Calculated properties

[DFT (PBE)] Ti2NP (space group R-3m): formation enthalpy = -1.31 eV atom⁻¹
[SevenNet-l3i5 (machine-learned potential)] LiTi3Se6 (space group P-3m1) (remark: doubtful: it includes the strain energy of another functional's geometry): formation enthalpy = -1.17 eV atom⁻¹
[TPSS] monoclinic SnGe₄S₅ (space group Cm) (remark: doubtful: it includes the strain energy of another functional's geometry): formation enthalpy = -0.28 eV atom⁻¹
[DFT (r2SCAN)] tetragonal MoW₃O₁₂ (space group P4/mmm): formation enthalpy = -2.21 eV atom⁻¹
[DFT (PBE)] ZrO2 (space group I4/m) (remark: doubtful: it includes the strain energy of another functional's geometry): formation enthalpy = -3.30 eV atom⁻¹ [experimental value: ZrO2 (α, monoclinic, P21/c): formation enthalpy = -263.04 kcal/mol, or -3.8022 eV/atom (single crystal, 298.15 K)]
[DFT-LDA] monoclinic ReMoTe₄ (space group Cm) (remark: doubtful: it includes the strain energy of another functional's geometry): formation enthalpy = -0.07 eV atom⁻¹
[DFT (PBE)] GePb4C (space group Cm) (remark: doubtful: it includes the strain energy of another functional's geometry): formation enthalpy = 0.57 eV atom⁻¹
[DFT (PBEsol)] monoclinic Pd₇Pt₇Li₂ (space group C2): formation enthalpy = -0.22 eV atom⁻¹
[DFT (PBEsol)] CoNi3Si4 (space group R3): formation enthalpy = -0.57 eV atom⁻¹
[PET-OMat-S (machine-learned potential)] TaNbTe8 (space group P422): formation enthalpy = -0.30 eV atom⁻¹
[DFT (PBEsol)] orthorhombic SnAgAu₂ (space group Amm2): formation enthalpy = -0.08 eV atom⁻¹
[PBE+U] triclinic Fe₂SrP₄O₁₄ (space group P-1): formation enthalpy = -2.64 eV atom⁻¹
[PBEsol+D3(BJ)] hexagonal Ba₂CsPBr₂ (space group P-6m2): formation enthalpy = -1.73 eV atom⁻¹
[DFT (r2SCAN)] cubic Al₄SbAs₃ (space group P-43m): formation enthalpy = -0.51 eV atom⁻¹
[MS2] tetragonal YScN₂ (space group P4/mmm) (remark: doubtful: it includes the strain energy of another functional's geometry): formation enthalpy = -1.86 eV atom⁻¹
[MS2] cubic RbNa₃F₄ (space group Pm-3m) (remark: doubtful: it includes the strain energy of another functional's geometry): formation enthalpy = -2.47 eV atom⁻¹
[DFT (PBEsol)] KNbO3 (space group Amm2), started as Pm: formation enthalpy = -2.62 eV atom⁻¹ [experimental value: formation enthalpy = -1336 kJ/mol (orthorhombic perovskite, powder, 298 K, oxide melt solution calorimetry with thermochemical cycle)]
[DFT (PBE)] zinc-blende ZnS (space group F-43m): formation enthalpy = -0.82 eV atom⁻¹ [experimental value: formation enthalpy = -205.98 kJ/mol (sphalerite, 298.15 K)]
[DFT (r2SCAN)] orthorhombic Pt₄GeSi₃ (space group Cmc2₁): formation enthalpy = -0.64 eV atom⁻¹
[PBEsol+D3(BJ)] In4SbAs3 (space group P-43m): formation enthalpy = -0.07 eV atom⁻¹
[DFT (PBEsol)] tetragonal V₂Sc₂GeSi (space group P4mm): formation enthalpy = -0.67 eV atom⁻¹
[vdW-DF2] hexagonal NbWO₄ (space group P-6m2) (remark: doubtful: it includes the strain energy of another functional's geometry): formation enthalpy = -2.30 eV atom⁻¹
[DFT (r2SCAN)] monoclinic Y2O3 (space group C2/m) (remark: doubtful: it includes the strain energy of another functional's geometry): formation enthalpy = -3.85 eV atom⁻¹ [experimental value: Y2O3 (Ia-3): formation enthalpy = -1907 kJ/mol (298 K)]
[PET-OMAD-S (machine-learned potential)] V2SiGe (space group Pmmm): formation enthalpy = -0.26 eV atom⁻¹